First-principles data

Experimentally, Fe0.6Ni0.4 (alloy, Fm-3m) has an ordered moment of 2.44 μB (polycrystal, for Fe, 298 K, disordered, neutron scattering). When Fe3Ni2 (space group I4/mmm) is calculated with PBE, the density of states within about 0.2 eV of the Fermi energy is 0.633 states/eV per atom, the spin polarisation in the vicinity of the Fermi level is -42.30 % and the largest atomic spin magnetic moment is 2.688 Bohr magnetons.
When ReMoNb$_2$S$_8$ (space group #25) is calculated with rev-vdW-DF2, the density of states within about 0.4 eV of the Fermi energy is 0.523 states/eV per atom.
When the (010) surface of monoclinic zirconia (space group #14) (t$_{film}$ = 10.5 Å) is calculated with LDA, the ionization potential (IP) is 4.0 eV.
When fluorine substituting for oxygen ($\mathrm{F_{O}}$) in montroydite (mercuric oxide) (site fraction 1/16) is calculated with SevenNet-l3i5+D3(BJ) (machine-learned potential), the substitutional energy is -0.9 eV.
We ran PBE on oxygen substituting for nitrogen ($\mathrm{O_{N}}$) (site 3 of 8) in GeSi$_2$N$_4$ (space group #6) (site fraction 1/16) and found that its computed largest gap near E$_F$ is 1.998 eV and its computed HOMO-LUMO gap is 0.000 eV.
We ran HSE06@PBE on MgZnRh4O8 (space group F-43m) and found that its computed largest gap near E$_F$ is 2.547 eV and its computed HOMO-LUMO gap is 2.547 eV.
When ordered Ga$_{1.5}$Al$_{0.5}$NP (space group #8) is calculated with r2SCAN, the hole conductivity effective mass (directional harmonic mean) is 0.458 m_0.
When a neutral missing oxygen atom ($\mathrm{v_{O}}$) in tetragonal palladium oxide (space group #131) (32-atom supercell, Pd-rich conditions) is calculated with PBE, the ΔE$_f$ is 1.2 eV.
When undoped CsCl (Pm-3m) is measured, the band gap is 8.3 eV. When a neutral F interstitial in alpha-CsCl (space group Pm-3m) (32-atom cell) is calculated with PBEsol, the computed largest gap near E$_F$ is 4.210 eV and the computed HOMO-LUMO gap is 0.692 eV.
When Mo substituting for In (site 2 of 2) in ScIn2GaO6 (space group R3) (1 in 8) is calculated with PBE, the computed largest gap near E$_F$ is 2.352 eV and the computed HOMO-LUMO gap is 0.000 eV.
We ran optB88-vdW on a neutral Sn-on-Ge antisite in Si2GeSn (space group P3m1) (36-atom cell, from the pure elements) (remark: doubtful: it includes the strain energy of another functional's geometry) and found that its ΔE$_f$ is 0.3 eV.
When Mo$_2$TiS$_4$ (space group #12) is calculated with r2SCAN, the shortest interatomic distance d$_{min}$ is 2.365 Å.
We ran SevenNet-l3i5+D3(BJ) (machine-learned potential) on Rb$_3$B$_2$Ta$_3$O$_{12}$ (space group #189) and found that its V/N is 14 Å³/atom.
When a sheet of HfSSe (space group P3m1) (1 layer) is calculated with PBE+D3(BJ), the cleavage energy is 0.4 J/m^2.
We ran r2SCAN+D3(BJ)-ATM on the (010) surface of Al2Cu (space group Cmcm) (5.8 Å film) and found that its density of states within about 0.2 eV of the Fermi energy is 0.430 states/eV per atom.
In experiments on NbN (phase not stated), the work function is 3.92 eV. When the (10$\bar{1}$0) surface of delta′-niobium nitride (t$_{film}$ = 10.1 Å) is calculated with LDA, the electron work function is 4.3 eV.
When the (11-20) surface of Al2AsSb (space group P3m1) (8.4 Å film) is calculated with HSE06@PBE, the ionization potential (IP) is 5.4 eV.
When a neutral missing aluminum atom ($\mathrm{v_{Al}}$) (site 1 of 3) in ordered In$_{0.4}$Al$_{0.6}$As$_{0.8}$Sb$_{0.2}$ (space group #8) (30-atom simulation cell) is calculated with PBE (remark: doubtful: the moment doesn't fit the electron count, so bands are partly filled on this k-mesh), the net spin magnetisation per cell is 1.446 Bohr magnetons and the largest atomic spin magnetic moment is 0.184 Bohr magnetons.
When WCd$_2$ZnN$_4$ (space group #7) is calculated with r2SCAN, the electron effective mass is 0.75 m_0.
We ran MACE-MPA-0+D3(BJ) (machine-learned potential) on antifluorite dicalcium silicide and found that its V/N is 29 Å³/atom.
We ran PBE+D3(BJ) on a neutral interstitial fluorine atom ($\mathrm{F_{i}}$) in germanium (Ge) (32-atom simulation cell, with respect to the elemental phases) and found that its ΔE$_f$ is -1.8 eV.
We ran PBE on phosphorus substituting for tellurium ($\mathrm{P_{Te}}$) (site 2 of 4) in a sheet of ordered W$_{0.5}$Mo$_{0.5}$Te$_2$ (6.25% P-doped) and found that its density of states within about 0.4 eV of the Fermi energy is 0.277 states/eV per atom.
When the (010) surface of ordered GaAs$_{0.75}$Sb$_{0.25}$ (space group #8) (t$_{film}$ = 8.2 Å) is calculated with PBEsol, the specific surface energy is 0.5 J/m^2.
Experiment gives HfTiO4 (orthorhombic alpha-PbO2 type, disordered, Pbcn) a formation enthalpy of -2034 kJ/mol (powder, 298 K, oxide-melt solution calorimetry with tabulated oxide enthalpies). When HfTiO4 (space group I41md) is calculated with RPBE (remark: doubtful: it includes the strain energy of another functional's geometry), the E$_{form}$ is -3.0 eV/atom.